With r2SCAN+U, we obtain for Tl₂NiCoCl₆ (space group P4/mmm) a magnetization M of 0.0 μ_B/atom.

With r²SCAN, we obtain for BaCrRuH₆ (space group I4₁md) a magnetization M of 0.4 μ_B/atom.

With GGA-PBE, we obtain for CoNiAl2 (space group Fm-3m) a magnetization M of 0.2 μ_B/atom.

With GGA-PBE, we obtain for Rb2HfO3 (space group P63/mcm) a magnetization M of 0.0 μ_B/atom.

With r²SCAN, we obtain for Cs3Li5Ge2 (space group P-3m1) a magnetization M of 0.0 μ_B/atom.

Calculations on pyrite IrO₂ with r²SCAN yield a magnetization M of 0.2 μ_B/atom.

Calculations on layered perovskite Sr₂VO₄ with r2SCAN+U+rVV10 yield a magnetization M of 0.0 μ_B/atom.

With r²SCAN, we obtain for SrMn₂O₄ (space group I4₁/a) a magnetization M of 0.0 μ_B/atom.

Calculations on CoNi3 (space group Pnma) with r²SCAN yield a magnetization M of 1.0 μ_B/atom. Experiment gives Co0.25Ni0.75 (alloy, Fm-3m) a saturation moment per atom of 0.89 μB.

With GGA-PBE, we obtain for CaUAu4Ga4 (space group P4mm) a magnetization M of 0.0 μ_B/atom.

With r2SCAN+U, we obtain for Zn₃MnO₄ (space group Pmn2₁) (remark: the magnetic order is undecided) a magnetization M of 0.6 μ_B/atom.

With r²SCAN, we obtain for YZnAl (space group P63/mmc) a magnetization M of 0.0 μ_B/atom.

With r²SCAN, we obtain for Y4Zr3O12 (space group P-1) a magnetization M of 0.0 μ_B/atom.

Calculations on Tl₃Ag₅Se₄ (space group Pm) with GGA-PBE yield a magnetization M of 0.0 μ_B/atom.

With r2SCAN+rVV10, we obtain for TlLuMg3S5 (space group Pmm2) a magnetization M of 0.0 μ_B/atom.

With r²SCAN, we obtain for Pr₂ScMoO₆ (space group P2₁/c) (remark: 4f moments left out) a magnetization M of 0.0 μ_B/atom.

Calculations on Nb₄MoC₅ (space group I4/m) with r²SCAN yield a magnetization M of 0.0 μ_B/atom.

With r²SCAN, we obtain for Cs4SrS3 (space group Cmc21) a magnetization M of 0.0 μ_B/atom.

Calculations on CdGaAlS₄ (space group P3m1) with HSEsol yield a magnetization M of 0.0 μ_B/atom.

With r²SCAN, we obtain for Rb₃FeO₃ (space group P6₃/m) a magnetization M of 0.7 μ_B/atom.

With r2SCAN+U, we obtain for Cs₅Co₂O₆(O₃) (space group P1) (remark: the magnetic order is undecided) a magnetization M of 0.1 μ_B/atom.

With r²SCAN, we obtain for Heusler Co₂NbAl (space group Fm3̄m) a magnetization M of 0.5 μ_B/atom. Measurements on it find a saturation moment per atom of 0.3375 μB.

With r²SCAN, we obtain for NiFeS₄ (space group P2₁/c) a magnetization M of 0.0 μ_B/atom.

With r²SCAN, we obtain for BaSrIn2Ge2 (space group P63/mmc) a magnetization M of 0.0 μ_B/atom.